{"formula": "rhombohedral Sr3LuScO6 (strontium lutetium scandium oxide)", "sg": "R-3c, #167", "xc": "an estimate of Ce³⁺'s light (PBEsol ΔSCF and a learned potential's force constants)", "estimated Stokes shift for trivalent cerium [eV]": 0.19, "estimated spectral width of each of the two luminescence bands of trivalent cerium at room temperature [meV]": 189}
{"formula": "hexagonal Ba5(BO3)3Br", "sg": "P6_3, #173", "xc": "an estimate of Ce³⁺'s light (r²SCAN+U ΔSCF and a learned potential's force constants)", "estimated Stokes shift for trivalent cerium [eV]": 0.88, "estimated spectral width of each of the two luminescence bands of trivalent cerium at room temperature [meV]": 372}